Calculated properties

| compound | space group | system | theory | remark | result | observed |
|---|---|---|---|---|---|---|
| RuB2 | Pmmn | -0.5% biaxial strain in the (100) plane | HSE06 | - | calculated energy band gap 0.00 eV | unstrained RuB2 (orthorhombic layered, puckered boron honeycomb, Pmmn): band gap = 0 eV (metallic, no gap) |
| TaAl$_{4}$ | R$\bar{3}$m | - | HSE06 | - | density of states N(E) averaged over approximately E$_{F}$ ± 0.2 eV 0.364 states/eV per atom | - |
| Cd$_{3}$In$_{2}$GaP$_{3}$Se$_{3}$ | Cm | +1.6% biaxial strain in the (010) plane | HSE06 | - | min. optical phonon freq. at Γ (imag. as negative) 50.08 cm^-1 | - |
| Sc$_{3}$Sb$_{2}$ | R$\bar{3}$m | - | PBEsol | - | V/N 24.8 Å³ per atom | - |
| CaRh$_{3}$InGe | P$\bar{6}$m2 | - | HSE06 | - | ΔH$_{f}$ -0.67 eV atom⁻¹ | - |
| RbIn$_{4}$I$_{5}$ | I4/m | +2.25% biaxial strain in the (001) plane | HSE06 | - | length of lattice vector a 11.51 Å; c lattice constant 7.087 Å; mass density 4.169 g/cm^3; ⟨d$_{NN}$⟩ 3.499 Å; shortest Rb–neighbor distance in the first coordination shell 3.544 Å; longest Rb bond length in the first coordination shell 3.769 Å | - |
| In$_{3}$P$_{2}$Bi | I$\bar{4}$m2 | on the lattice of In3P2Sb | HSE06 | - | calculated energy band gap 0.00 eV | - |
| MgHf$_{3}$N$_{4}$ | Pm$\bar{3}$m | - | PET-OMAD-S (machine-learned potential) | without LO-TO splitting | top zone-centre optical mode 536 cm^-1 | - |
| SrAg$_{3}$Ga$_{2}$ | P6/mmm | - | r²SCAN | - | length of lattice vector a 5.785 Å; c lattice constant 4.309 Å; mass density 7.322 g/cm^3; ⟨d$_{NN}$⟩ 2.828 Å; mean interatomic distance between gallium and its 6 nearest neighbouring atoms 2.726 Å | - |
| CaPtGeSi$_{2}$ | I4mm | - | PET-OMat-S (machine-learned potential) | - | C44 33.96 GPa; polycrystalline Poisson's ratio ν (Hill average) 0.360; longitudinal sound velocity v$_{l}$ (polycrystalline) 4.499 km s⁻¹; v$_{t}$ (polycrystal) 2.105 km s⁻¹; Debye temperature Θ$_{D}$ from the average sound velocity 265.3 K | - |
| SrBa3S4 | R-3m | - | LDA | - | ΔH$_{f}$ -2.46 eV atom⁻¹ | - |
| LiTiTe$_{2}$ | P$\bar{3}$m1 | on the lattice of LiScTe2 | LDA | - | magnetic moment 0.18 μ_B/atom | - |
| Sc2C3N6 | R-3c | - | SevenNet-l3i5 (machine-learned potential) | - | ΔH$_{f}$ -0.82 eV atom⁻¹ | - |
| CaSc$_{2}$Te$_{3}$ | P$\bar{3}$m1 | on the lattice of CaY2Te3 | r²SCAN | - | density of states N(E) averaged over approximately E$_{F}$ ± 0.2 eV 0.508 states/eV per atom; ħω_p (directional average) 2.546 eV; bare in-plane plasma frequency ω$_{p}$,ab 3.048 eV; ω$_{p}$ ∥ c 0.933 eV; ρ$_{0λ}$ averaged over transport directions 31.65 10⁻¹⁶ Ω m²; product of resistivity and electron mean free path in the ab plane 22.04 10⁻¹⁶ Ω m² | - |
| CaMgZn2Al | I-4m2 | +1.5% biaxial strain in the (001) plane, other dimensions held | HSE06 | - | density of states N(E) averaged over approximately E$_{F}$ ± 0.2 eV 0.406 states/eV per atom; ΔE vs. the undeformed cell 3.070 meV per atom; mean in-plane normal stress in the tension-positive convention 1.485 GPa | - |
| CuAgGa$_{4}$As$_{2}$Te$_{4}$ | C222 | - | PBEsol+U+SOC | doubtful: the gap is so narrow that the bands may be crossed or inverted | calculated energy band gap 0.02 eV | - |
| Pd$_{5}$Sn | C2/m | -3% biaxial strain in the (010) plane | AM05 | - | density of states N(E) averaged over approximately E$_{F}$ ± 0.2 eV 0.621 states/eV per atom | - |
| Ga$_{2}$AlAs$_{3}$ | C222$_{1}$ | - | r²SCAN+D4+SOC | - | hole effective mass m$_{h}$* harmonically averaged over directions 0.164 m_0 | - |
| Sc$_{3}$Co$_{6}$CdIn$_{2}$ | C2/m | - | r²SCAN | - | mass density 7.899 g/cm^3; ⟨d$_{NN}$⟩ 2.657 Å; length of lattice vector a 8.813 Å; unit-cell parameter b 6.013 Å; c lattice constant 6.818 Å; β angle of the conventional unit cell 104.9 ° | - |
| KSnAlF$_{6}$ | P1 | - | HSE06 | - | calculated E$_{g}$ (direct) 6.174 eV; hole effective mass m$_{h}$* harmonically averaged over directions 1.989 m_0 | - |
| Sr$_{4}$Zn$_{2}$SbAsBi$_{2}$ | Cm | - | optB88-vdW | doubtful: it includes the strain energy of another functional's geometry | formation energy referenced to the Cmc21 phases of Sr$_{2}$ZnAsBi and Sr$_{2}$ZnSbBi 3.910 meV per atom | - |
| Au$_{3}$Pd | P6$_{3}$/mmc | - | r²SCAN | - | V/N 16.9 Å³ per atom | - |
| Cd3Zn2S3Se2 | R3m | - | PBEsol | doubtful | static dielectric constant 10.2 | - |
| Mg4SSe2Te | P-4m2 | +1.6% uniaxial strain along [110] | HSE06 | - | calculated E$_{g}$ (direct) 3.028 eV | - |
| BaGe$_{2}$Si$_{2}$ | P$\bar{3}$m1 | - | HISS+SOC | - | density of states N(E) averaged over approximately E$_{F}$ ± 0.2 eV 0.235 states/eV per atom | - |
| Sc3CoPd2 | P4/mmm | - | PBEsol | - | density of states N(E) averaged over approximately E$_{F}$ ± 0.2 eV 0.568 states/eV per atom; spin polarization near E$_{F}$ 6.00 %; largest single-site spin moment (m$_{max}$) 0.582 μB | - |
| Sc$_{2}$ZnSi$_{2}$ | P4/mbm | - | r²SCAN | - | V/N 17.2 Å³ per atom | - |
| Na$_{2}$AgAsSe$_{4}$ | I$\bar{4}$ | on the lattice of Na2AgAsS4 | r²SCAN | - | calculated E$_{g}$ (direct) 0.758 eV | - |
| Y$_{2}$Ni$_{2}$Te | P$\bar{6}$m2 | - | LDA+U+SOC | - | calculated energy band gap 0.00 eV | - |
| SnSiGe2 | P3m1 | +1% biaxial strain in the (0001) plane | r²SCAN | - | V/N 25.3 Å³ per atom | - |
| calcium diiodide (CaI$_{2}$) | R$\bar{3}$m | - | DD-RSH-CAM | - | calculated energy band gap 6.07 eV | CaI2 (P-3m1): band gap = 6.0 eV |
| Zn5SSe2Te2 | I4mm | - | LDA+SOC | - | density of states N(E) averaged over approximately E$_{F}$ ± 0.2 eV 0.168 states/eV per atom | - |